Calculated properties

Formula, Space group, System, Functional, Remark, Result, expt.
B4PAsSb2, Pmm2, "sulfur dopant on an arsenic site (S_As), 1 of 8 replaced", HSE, -, calculated max. energy gap near E_F 0.721 eV; calculated energy of the lowest unoccupied state relative to the highest occupied state 0.000 eV, -
SnGeSe4, P-42c, -, DSH, -, calculated max. energy gap near E_F 1.888 eV; calculated energy of the lowest unoccupied state relative to the highest occupied state 1.888 eV, -
Cd3Zn2S4Te, C2, "gold dopant on a cadmium site (Au_Cd) (site 1 of 3), 1 of 9 replaced", r²SCAN, doubtful, calculated max. energy gap near E_F 0.311 eV, -
In2Ga3P5, C2, "neutral native phosphorus interstitial (P_i), 30 atoms per supercell", HSE, doubtful, calculated max. energy gap near E_F 0.801 eV, "Ga0.6In0.4P (alloy, F-43m): optical gap = 1.85 eV (continuous film 3-3.5 nm thick on GaP(111), ion-implanted and annealed, light absorption edge extrapolation)"
MgCdSi2P4, I-4, "gallium dopant on a cadmium site (Ga_Cd), 1 of 4 replaced", WC, -, calculated max. energy gap near E_F 1.077 eV; calculated energy of the lowest unoccupied state relative to the highest occupied state 0.000 eV, -
W4Sn2TeS7Se4, P1, far configuration, HSE, "doubtful: the cells may differ in a second way, such as a distortion that only some of them made, so their differences needn't come from the stated change", calculated max. energy gap near E_F 0.771 eV; calculated energy of the lowest unoccupied state relative to the highest occupied state 0.771 eV, -
Sr2Ta2O7, C2/m, "chlorine dopant on an oxygen site (Cl_O) (3-fold site), 1 of 21 replaced", HSE, -, calculated max. energy gap near E_F 3.378 eV; calculated energy of the lowest unoccupied state relative to the highest occupied state 2.142 eV; net magnetic moment of the simulation cell (spin only) 1 μ_B, undoped Sr2Ta2O7 (Cmcm): band gap = 4.6 eV (powder)
tetragonal SiS2, I-42d, -, LAK, -, calculated max. energy gap near E_F 3.775 eV; calculated energy of the lowest unoccupied state relative to the highest occupied state 3.775 eV, -
In5Ga3P8, P1, "lead dopant on an indium site (Pb_In) (site 1 of 5), 1 of 10 replaced", r²SCAN, -, calculated max. energy gap near E_F 0.783 eV; calculated energy of the lowest unoccupied state relative to the highest occupied state 0.000 eV, -
MgO, -, -, PBE0-1/3, -, calculated max. energy gap near E_F 8.280 eV; calculated energy of the lowest unoccupied state relative to the highest occupied state 8.280 eV, band gap = 8.0 eV (probably optical gap)
La2GeBr2, P-3m1, "P substituting for Ge, 1 in 7", r2SCAN+rVV10, -, calculated max. energy gap near E_F 0.560 eV; calculated energy of the lowest unoccupied state relative to the highest occupied state 0.000 eV, -
Al6P3As2Sb, Cm, -, DD-r2SCANH, -, calculated max. energy gap near E_F 1.779 eV; calculated energy of the lowest unoccupied state relative to the highest occupied state 1.779 eV, -
Sc2GaAl2N5, R3m, -, HSEsol, -, calculated max. energy gap near E_F 2.156 eV; calculated energy of the lowest unoccupied state relative to the highest occupied state 2.156 eV, -
Zn2Si3O8, C2/m, -, r²SCAN, -, calculated max. energy gap near E_F 4.034 eV; calculated energy of the lowest unoccupied state relative to the highest occupied state 4.034 eV, -
ZrPd2O6, P-31m, "Pt substituting for Pd, 1 in 6", HSE, -, calculated max. energy gap near E_F 2.720 eV; calculated energy of the lowest unoccupied state relative to the highest occupied state 2.720 eV, -
2H-ScCuO2, P63/mmc, "lead dopant on a copper site (Pb_Cu), 1 of 8 replaced", HSE, -, calculated max. energy gap near E_F 1.729 eV; calculated energy of the lowest unoccupied state relative to the highest occupied state 0.000 eV, undoped ScCuO2 (phase not stated): band gap = 3.5 eV
Cs2TlTiCl6, R-3, -, GGA-PBEsol, -, calculated max. energy gap near E_F 2.310 eV; calculated energy of the lowest unoccupied state relative to the highest occupied state 0.000 eV, -
CsCeCdSe3, Cmcm, -, HSE, doubtful, calculated max. energy gap near E_F 3.140 eV; calculated energy of the lowest unoccupied state relative to the highest occupied state 3.140 eV, band gap = 2.4 eV (orthorhombic)
MgAg2SiS4, I-42m, "gallium dopant on a silicon site (Ga_Si), 1 of 4 replaced", r²SCAN, -, calculated max. energy gap near E_F 1.938 eV; calculated energy of the lowest unoccupied state relative to the highest occupied state 0.000 eV, -
double perovskite Sr2CaMoO6, -, -, SOGGA11, -, calculated max. energy gap near E_F 2.701 eV; calculated energy of the lowest unoccupied state relative to the highest occupied state 2.701 eV, "band gap = 2.7 eV (powder, diffuse reflectance)"
Cu2HgBr3I, P1, "chlorine dopant on an iodine site (Cl_I), 1 of 5 replaced", WC, -, calculated max. energy gap near E_F 0.509 eV; calculated energy of the lowest unoccupied state relative to the highest occupied state 0.509 eV, -
KP, P212121, "tellurium dopant on a phosphorus site (Te_P) (6-fold site), 1 of 16 replaced", DD-r2SCANH, -, calculated max. energy gap near E_F 1.606 eV; calculated energy of the lowest unoccupied state relative to the highest occupied state 1.606 eV; net magnetic moment of the simulation cell (spin only) 1 μ_B; largest on-site spin moment 0.263 μ_B, -
Sb4SSeTe4, R3m, "neutral tellurium-site vacancy (V_Te) (site 3 of 4), 40 atoms per supercell", HSE06+D3(BJ), -, calculated max. energy gap near E_F 0.295 eV; calculated energy of the lowest unoccupied state relative to the highest occupied state 0.295 eV, -
In3Ga5P7As, Cm, "Ge substituting for Ga (site 2 of 5), 1 in 10", SCAN+rVV10, "doubtful: the moment doesn't fit the electron count, so bands are partly filled on this k-mesh", calculated max. energy gap near E_F 0.217 eV; calculated energy of the lowest unoccupied state relative to the highest occupied state 0.000 eV, -
Mg7ZnO8, Cm, "neutral oxygen-site vacancy (V_O) (site 2 of 8), 32 atoms per supercell", HSE, -, calculated max. energy gap near E_F 2.877 eV; calculated energy of the lowest unoccupied state relative to the highest occupied state 2.877 eV, -
ilmenite CdSnO3, R-3, "scandium dopant on a cadmium site (Sc_Cd), 1 of 8 replaced", HSE, -, calculated max. energy gap near E_F 2.746 eV; calculated energy of the lowest unoccupied state relative to the highest occupied state 0.000 eV, "undoped CdSnO3 (ilmenite, R-3): band gap = 3.07 eV"
Ag3InTiSe4, P-43m, "neutral Ag-on-Ti antisite, 36-atom cell", HSE, -, calculated max. energy gap near E_F 1.082 eV; calculated energy of the lowest unoccupied state relative to the highest occupied state 0.618 eV; net magnetic moment of the simulation cell (spin only) 3 μ_B; largest on-site spin moment 0.209 μ_B, -
Cd2Zn2S3Te, P3m1, "phosphorus dopant on a tellurium site (P_Te) (next to 1 Cd and 3 Zn), 1 of 6 replaced", r2SCAN+D4, doubtful, calculated max. energy gap near E_F 0.264 eV, -
Bi3AsS6, Cmc21, "antimony dopant on a bismuth site (Sb_Bi) (site 1 of 2), 16.7% Sb-doped", r²SCAN, "doubtful: the cells may differ in a second way, such as a distortion that only some of them made, so their differences needn't come from the stated change", calculated max. energy gap near E_F 1.612 eV; calculated energy of the lowest unoccupied state relative to the highest occupied state 1.612 eV, -
Y2ScAlO6, R-3, "titanium dopant on a scandium site (Ti_Sc), 1 of 4 replaced", MGGAC, -, calculated max. energy gap near E_F 3.401 eV; calculated energy of the lowest unoccupied state relative to the highest occupied state 1.218 eV, -
M-type LuTaO4, -, -, HSE12, -, calculated max. energy gap near E_F 6.145 eV; calculated energy of the lowest unoccupied state relative to the highest occupied state 6.145 eV, -
cubic spinel ZnGa2O4, -, -, DD-RSH-CAM, -, calculated max. energy gap near E_F 6.016 eV; calculated energy of the lowest unoccupied state relative to the highest occupied state 6.016 eV, -